Calculations on silver niobate (AgNbO3) (Ima2) with DFT-r2SCAN yield a volume per atom of 12.3 Å³ per atom. In experiments on AgNbO3 (Pbcm), the volume is 12.15 Å³/atom (292 K, diffraction). Calculations on cesium potassium molybdenum sulfide (CsKMo2S6) (P1) with DFT-r2SCAN yield a total magnetic moment per atom of 0.00 μ_B/atom. With DFT-PBE, we obtain for CaPt3Al2 (P6/mmm) a ΔH_f of -1.03 eV/atom. With HSE06, of the electrons alone, at long wavelengths, we obtain for yttrium silver oxide (YAgO2) (R-3m) a Δn of 0.050 and a real part of the refractive index of 2.046.